When an atomically thin sheet of BiSb5Se2Te7 (space group Cm) (2-layer-thick film) is calculated with r2SCAN+D3(BJ) (remark: doubtful), the electron affinity is 4.56 eV. We ran MACE-MPA-0 (machine-learned potential) on the SnHfO4(1 0 0) surface (space group C2/m) (10.5 Å thick layer) and found that its surface energy is 1.26 J m-2. When an atomically thin sheet of Janus SnSSe (3-layer-thick film) is calculated with r2SCAN+D3(BJ) (remark: doubtful), the electron affinity is 5.06 eV. When Sb_Pb in beta-PbO (1/16 substitution) is calculated with MACE-MPA-0 (machine-learned potential) (remark: doubtful: it includes the strain energy of another functional's geometry), the substitution energy is -0.17 eV. When InGaSbAs (space group R3m) is calculated with MACE-MPA-0 (machine-learned potential), the E_f is -0.14 eV per atom. When ordered Hf0.2Zr0.8Se2 (space group R-3m) is calculated with PBEsol, the lattice parameter along the a axis is 4.949 Å, the lattice parameter c is 44.93 Å, the density is 6.969 g/cm^3, the average nearest-neighbor distance ⟨dNN⟩ is 2.666 Å and the minimum nearest-neighbour distance is 2.642 Å. When GaAlNAs (space group P3m1) is calculated with PBEsol, the volume is 16.0 Å³ per atom. When P_N in MoHfCN (space group P3m1) (1/9 substitution) is calculated with PBE, the substitution energy is 2.03 eV. We ran PBE on the (11-20) surface of Y2SSe2 (space group P-6m2) (6.6 Å film) and found that its computed minimum direct energy gap is 0.303 eV. When Al2NiCo (space group P21) is calculated with r²SCAN, the DOS near EF (about ±0.2 eV) is 0.734 states/eV per atom. We ran PBEsol on 4H-SiC and found that its volume is 10.4 Å³ per atom. When SiC (R3m) is measured, the volume is 10.33 Å³/atom (diffraction). When the (100) surface of CoAl6 (space group C2/m) (12.9 Å film) is calculated with PBEsol (remark: doubtful: it includes the strain energy of another functional's geometry), the surface energy is 0.90 J m-2.